[DFT (r2SCAN)] Ga2Sr3O6 (space group #139): bulk modulus B0 = 126 GPa
[DFT (r2SCAN)] Pt8PTe7 (space group R3m): bulk modulus B0 = 49 GPa
[DFT (PBEsol)] Sr2NaSi2PN6 (space group #14): bulk modulus B0 = 86 GPa
[DFT (r2SCAN)] Mo4Cu2O13 (space group #2): bulk modulus B0 = 37 GPa
[r2SCAN+rVV10] NaRhSeS (space group R3m): bulk modulus B0 = 68 GPa
[DFT (r2SCAN)] tungsten trioxide (space group #173): bulk modulus B0 = 51 GPa; vs measured: WO3 (P21/c): bulk modulus 27 GPa
[r2SCAN+rVV10] Pd3CaO7 (space group #148): bulk modulus B0 = 97 GPa
[DFT (r2SCAN)] Sc2NCl (space group #194): bulk modulus B0 = 103 GPa
[DFT (r2SCAN)] Hf2ScLi4N5 (space group #11): bulk modulus B0 = 153 GPa
[DFT (r2SCAN)] Cu5Si2S7 (space group #9): bulk modulus B0 = 87 GPa
[DFT (r2SCAN)] Sn2BF7 (space group #62): bulk modulus B0 = 16 GPa
[DFT (r2SCAN)] thallium bismuth sulfide (space group #227): bulk modulus B0 = 49 GPa; vs measured: TlBiS2 (R-3m): bulk modulus 37.65 GPa (powder, equation of state under pressure)
[r2SCAN+rVV10] Al2CuLiSe4 (space group #7): bulk modulus B0 = 56 GPa
[r2SCAN+rVV10] Be5Sr4Na2Si5 (space group #160): bulk modulus B0 = 40 GPa
[r2SCAN+rVV10] TaNa3P2 (space group #72): bulk modulus B0 = 33 GPa
[DFT (r2SCAN)] BeCu8Pt12 (space group #12): bulk modulus B0 = 225 GPa
[DFT-LDA] Hf2ScAuN2 (space group #194): bulk modulus B0 = 211 GPa
[DFT (r2SCAN)] NaLi2In3Rh4F24 (space group R-3): bulk modulus B0 = 54 GPa
[DFT (r2SCAN)] CsCdAl2P3 (space group Ama2): bulk modulus B0 = 61 GPa
[r2SCAN+rVV10] Ca2Bi12Se21 (space group R-3): bulk modulus B0 = 36 GPa
[DFT (r2SCAN)] GaSi22O44(AsO4) (space group C2): bulk modulus B0 = 40 GPa
[DFT (r2SCAN)] barium metatantalate (space group #225): bulk modulus B0 = 216 GPa
[DFT (PBEsol)] InNi2La2 (space group #65): bulk modulus B0 = 71 GPa
[r2SCAN+rVV10] CdAlSbS (space group R3m): bulk modulus B0 = 57 GPa